DFT (PBEsol) run on Ga5AlN3As3 (space group P3m1) finished: volume = 16.4 Å³/atom
rVV10 run on triclinic C4H4TlI3N2 (space group P-1), under uniaxial strain of -0.75% in the [010] direction finished: volume = 20.1 Å³/atom
DFT (r2SCAN) run on Fe5Ni3 (space group I4/mmm) finished: volume = 11.5 Å³/atom
hybrid DFT (HSE06) run on trigonal Zn4Cd4Se7Te (space group P3m1) finished: volume = 26.7 Å³/atom
DFT (r2SCAN) run on rhombohedral CuPdLa2O6 (space group R-3), +3% isotropic strain within the (0001) plane finished: volume = 12.6 Å³/atom
DFT (r2SCAN) run on tetragonal ZnAgTe2 (space group I-42d), under uniaxial strain of +3% in the [110] direction finished: volume = 29.8 Å³/atom
DFT (PBEsol) run on tetragonal ZnCdGeSe4 (space group I-4) finished: volume = 24.7 Å³/atom
MACE-MPA-0 (machine-learned potential) run on rhombohedral Mn2S3 (space group R-3c), -1% isotropic strain within the (0001) plane finished: volume = 16.0 Å³/atom
DFT (r2SCAN) run on rhombohedral In4CdP4S (space group R3m), -1% isotropic strain within the (0001) plane finished: volume = 25.4 Å³/atom
DFT (PBEsol) run on trigonal Fe2MgSr3O9 (space group P-3m1) finished: volume = 11.2 Å³/atom
hybrid DFT (HSE06) run on cubic PbPd7 (space group Fm-3m) finished: volume = 15.8 Å³/atom
r2SCAN+D4 run on triclinic C8H7BrO2 (space group P-1), pressurized to 6 GPa finished: volume = 8.3 Å³/atom [experiment: C8H7BrO2 (P-1) at ambient pressure: volume = 10.70 Å³/atom (173 K, diffraction)]